{"formula": "AlInZn3Se6", "sg": "R3", "case": "+3% biaxial strain in the (0001) plane", "xc": "MVS", "hole eff. mass (directional harmonic avg.) [m0]": 0.661}
{"formula": "AlAgBaF6", "sg": "P312", "case": "at 1.5 GPa", "xc": "DFT-r2SCAN", "V/N [Å^3/atom]": 16}
{"formula": "bcc Ar", "sg": "Im-3m", "lab value": "Ar (solid, Fm-3m): electron mass 0.45 m_e (from Wannier series of methyl iodide impurity, impurity absorption spectra)", "xc": "LDA+SOC", "electron effective mass [m0]": 0.61}
{"formula": "ordered Ba0.5Sr0.5Ga", "sg": "P-1", "case": "P-1 order with 67% unlike pairs", "xc": "DFT-PBEsol", "remark": "doubtful: the cells may differ in a second way, such as a distortion that only some of them made, so their differences needn't come from the stated change", "mean density of states in a window of roughly ±0.4 eV centred on E_F [states/eV per atom]": 0.778, "energy relative to the ordered Cmcm structure [meV per atom]": -2.176}
{"formula": "ordered W0.75Mo0.25S2", "sg": "Imm2", "case": "at 4 GPa", "lab value": "W0.75Mo0.25S2 (alloy, P63/mmc): optical gap 1.9 eV (1 layer, reflectance contrast at room temperature)", "xc": "DFT-HSE06", "calculated E_gap [eV]": 1.3}
{"formula": "Pt2SnS2Se4", "sg": "Cm", "xc": "DFT (LDA)", "remark": "doubtful: it relaxed to a cell whose proportions differ from the given one's by over 8%", "calculated E_gap [eV]": 0.0}
{"formula": "CuCaOSe", "sg": "P4/nmm", "case": "on the lattice of CaCuOTe", "xc": "PBEsol+DMFT", "calculated E_gap [eV]": 0.0}
{"formula": "ordered Ba3Sn0.5Si0.5O", "sg": "P4/mmm", "xc": "DFT-r2SCAN", "mass density [g/cm3]": 5.246, "average distance from each atom to its closest neighbor [Å]": 2.928, "cell length a [Å]": 7.660, "cell length c [Å]": 5.410, "⟨d_NN⟩ (Ba site, 2-fold coordination) [Å]": 2.707}
{"formula": "Hf5Te4", "sg": "I4/m", "case": "+3% shear strain between [001] and [100]", "xc": "DFT-r2SCAN", "mean density of states in a window of roughly ±0.2 eV centred on E_F [states/eV per atom]": 0.533, "strain energy per atom [meV per atom]": 3.745, "shear stress [GPa]": 1.647}
{"formula": "Ag2Mo", "sg": "Immm", "xc": "DFT (LDA)", "remark": "doubtful: it includes the strain energy of another functional's geometry", "ΔE_f [eV atom⁻¹]": 0.6}
{"formula": "NiRh3", "sg": "R-3m", "case": "on the lattice of Co3Ni", "xc": "DFT (LDA)", "mean density of states in a window of roughly ±0.2 eV centred on E_F [states/eV per atom]": 1.231, "⟨v_F⟩ [10⁵ m/s]": 4.355, "maximum local spin moment [μ_B]": 0.000}
{"formula": "C2Br3N", "sg": "Cmc21", "case": "at 3 GPa", "xc": "rVV10", "electron effective mass [m0]": 0.96}